Computed values

With PBEsol, we obtain for RbVP2S7 [C2] a maximum atom-resolved spin moment of 1.663 Bohr magnetons.
Calculations on the MnY₂AsO₈(100) surface [No. 119] (film thickness 3.5 Å) with r²SCAN+rVV10 yield a maximum atom-resolved spin moment of 1.524 Bohr magnetons.
Calculations on MnMg₃N₃ [No. 147] with PBEsol yield a maximum atom-resolved spin moment of 1.489 Bohr magnetons.
Calculations on FeTl₃Cl₅ [No. 69] with LDA yield a maximum atom-resolved spin moment of 3.329 Bohr magnetons.
Calculations on trimanganese dinitride [No. 139] with HSE06 (remark: not the ground state) yield a maximum atom-resolved spin moment of 3.129 Bohr magnetons. In the lab, it shows an ordered moment of 3.4 μB (for Mn, 11 K, neutron powder diffraction).
With EV93, we obtain for Ti₂NiO₅ [No. 63] a maximum atom-resolved spin moment of 1.590 Bohr magnetons.
With PBEsol, we obtain for NiRb₂F₄ [No. 139] a maximum atom-resolved spin moment of 1.564 Bohr magnetons.
With r²SCAN, we obtain for the (0001) surface of CmCl3 [P63/m] (4.1 Å film) a maximum atom-resolved spin moment of 6.707 Bohr magnetons.